Computed values

HSE06 run on BiNa3O4 (space group P2/c) finished: computed E_gap = 2.59 eV; vs experimental value: band gap = 2.61 eV (monoclinic, powder)
HSE06 run on CsAsF6 (space group R-3) finished: computed E_gap = 8.36 eV
HSE06 run on YTeBr (space group Pmmn) finished: computed E_gap = 1.97 eV
HSE06 run on Rb6O2Te (space group Fm-3m) finished: computed E_gap = 0.56 eV
r²SCAN+U run on double perovskite WCa3O6 finished: computed E_gap = 3.74 eV; vs experimental value: band gap = 3.6 eV (powder, diffuse reflectance)
HSE06 run on Al2CuAgS4 (space group I-42m) finished: computed E_gap = 2.60 eV
HSE06 run on CoC4H2O4·3H2O (space group Cc) finished: computed E_gap = 4.02 eV
r²SCAN run on GaHfPd2 (space group P6_3/mmc) finished: computed E_gap = 0.00 eV
HSE06 run on CoC2PO4NH6 (space group P-1) finished: computed E_gap = 5.11 eV
HSE06 run on Ca4AsI5 (space group C2/m) finished: computed E_gap = 2.79 eV
HSE06 run on SrNa2SiS4 (space group I-42m) finished: computed E_gap = 4.12 eV; vs experimental value: SrNa2SiS4 (trigonal): band gap = 3.87 eV
HSE06 run on ZnSiAsP (space group I212121) finished: computed E_gap = 1.79 eV